First-principles data

crystal & space group & case & functional & remark & result & experimental value \\
\hline
NiCoSi4 & R-3m, No. 166 & - & DFT (PBEsol) & - & volume 12.7 Å³/atom & - \\
palladium (Pd) & Fm-3m, No. 225 & - & SevenNet-l3i5 (machine-learned potential) & - & volume 15.5 Å³/atom & volume = 14.75 Å³/atom (diffraction) \\
V3S4Se2 & P-3m1, No. 164 & - & rVV10 & - & magnetic moment 0.24 μB/atom & - \\
Ti2Se3S3 & - & sheet & r²SCANh & doubtful: the step to a band edge, which was taken from another method's bands, may not hold here & theoretical band gap 0.86 eV & - \\
tetragonal strontium carbide & I4/mmm, No. 139 & - & DFT (PBE) & - & formation energy -0.06 eV/atom & formation enthalpy = -75 kJ/mol (tetragonal, 298.15 K) \\
Cu2CoAg & Pmmm & - & DFT (PBEsol) & - & density of states within about 0.2 eV of the Fermi level 0.952 states/eV per atom; spin polarisation near the Fermi level -67.93 %; largest spin moment on one atom 1.594 μB & - \\
AlLiNa2H6 & Fm-3m, No. 225 & +1% uniaxial strain parallel to [110] & DFT (PBE) & - & electron effective mass 0.54 m_e & - \\
SnGeSi & Imma, No. 74 & - & RPBE & doubtful & density of states within about 0.2 eV of the Fermi level 0.069 states/eV per atom & - \\
Sn2CaBaO6 & P4/mmm, No. 123 & - & DFT (PBE) & - & theoretical band gap 0.83 eV & - \\
Nb2ZrHfO8 & P2, No. 3 & - & r2SCAN meta-GGA & - & density 6.665 g/cm³; mean distance to the nearest neighbour 2.002 Å; lattice constant a 4.822 Å; lattice constant b 5.726 Å; lattice constant c 5.266 Å; β of the conventional cell 90.92 ° & - \\
Ni3CoFe8 & P-3m1, No. 164 & - & EAM (force field) & - & lowest optical phonon at the zone centre (negative if imaginary) 27.97 cm⁻¹ & - \\
TiHf3O8 & P-43m, No. 215 & - & DFT (PBE) & - & bulk modulus 225 GPa & - \\
Ge3Hf3N8 & R-3m, No. 166 & - & DFT (PBEsol) & - & density 8.847 g/cm³; mean distance to the nearest neighbour 1.971 Å; lattice constant a 6.148 Å; lattice constant c 14.89 Å; mean distance from the Hf site to its 6 nearest neighbours 2.153 Å & - \\
PtHgIn & P3m1 & - & DFT (PBEsol) & - & theoretical band gap 0.00 eV & - \\
CuFeSr2O6 & Fm-3m, No. 225 & +1.2% uniaxial strain parallel to [111] & DFT (PBEsol) & doubtful & mean transverse strain -0.337 % & - \\
HfSi2Ge3 & I-4m2, No. 119 & - & DFT (PBE) & - & density of states within about 0.2 eV of the Fermi level 0.368 states/eV per atom & - \\
TaNbO4 & Cmmm, No. 65 & - & r²SCAN+D3(BJ) & - & density of states within about 0.2 eV of the Fermi level 0.475 states/eV per atom & - \\
NiHfGe2 & Pmc21, No. 26 & (001) plane strained biaxially by +1% & DFT-LDA & - & density of states within about 0.2 eV of the Fermi level 0.567 states/eV per atom & - \\
VTiW2O8 & Immm, No. 71 & (001) plane strained biaxially by +1.2% & DFT (PBE) & not the ground state & spin polarisation near the Fermi level 24.71 %; mean in-plane stress, positive in tension 6.639 GPa & - \\
Ru4GeSi3 & R3, No. 146 & -1.5% uniaxial strain parallel to [0001] & r2SCAN meta-GGA & - & volume 13.3 Å³/atom & - \\
Ba2PVO6 & P4/mmm, No. 123 & - & DFT (PBE) & - & density of states within about 0.2 eV of the Fermi level 0.219 states/eV per atom; spin polarisation near the Fermi level 68.76 %; largest spin moment on one atom 1.256 μB & - \\
SnMgO2 & I4mm, No. 107 & - & HSE06 hybrid DFT & - & theoretical smallest direct gap 3.021 eV & - \\
Ga5P4As & Imm2, No. 44 & lattice parameters set to In5P4As values & DFT (PBE) & - & mean distance to the nearest neighbour 2.581 Å; mean distance from the Ga site to its 4 nearest neighbours 2.600 Å & - \\
CoAs2 & Pa-3 & - & DFT (PBEsol) & - & density of states within about 0.4 eV of the Fermi level 0.816 states/eV per atom; energy relative to the P21/c structure 193.8 meV/atom & - \\
wurtzite magnesium telluride & - & (0001) plane strained biaxially by -1% & DFT (PBE) & - & volume 34.1 Å³/atom & unstrained MgTe (P63mc): volume = 33.00 Å³/atom (diffraction) \\
Mg2SnGeO6 & R3 & -2% biaxial strain in the (11-20) plane & DFT (PBE) & - & volume 10.4 Å³/atom & - \\
Hf3Se4Te2 & P-3m1, No. 164 & - & DFT-LDA & - & density of states within about 0.2 eV of the Fermi level 0.183 states/eV per atom & - \\
AlCo2Mo & P4/mmm, No. 123 & - & r2SCAN meta-GGA & doubtful: it relaxed to a cell whose proportions differ from the given one's by over 8% & magnetic moment 0.75 μB/atom & - \\
Al2InSb3 & P3m1, No. 156 & - & SevenNet-l3i5 (machine-learned potential) & - & volume 32.3 Å³/atom & - \\
NiPd & Pm-3m, No. 221 & - & DFT (PBE) & - & magnetic moment 0.52 μB/atom & - \\
CuTi & P-6m2, No. 187 & - & EAM (force field) & doubtful: it relaxed to a cell whose proportions differ from the given one's by over 8% & volume 15.1 Å³/atom & CuTi (P4/mmm): volume = 14.08 Å³/atom (diffraction) \\
ZrO2 & P42/nmc & +1.2% uniaxial strain along [110] & DFT (PBEsol) & - & lattice constant a 3.603 Å; lattice constant c 5.168 Å; density 6.101 g/cm³; mean distance to the nearest neighbour 2.081 Å; shortest distance from Zr to its first shell of neighbours 2.081 Å; longest distance from Zr to its first shell of neighbours 2.081 Å & unstrained ZrO2 (tetragonal, P42/nmc): a = 5.11 Å (face-centred fluorite-type cell), density = 6.1 g/cm³ \\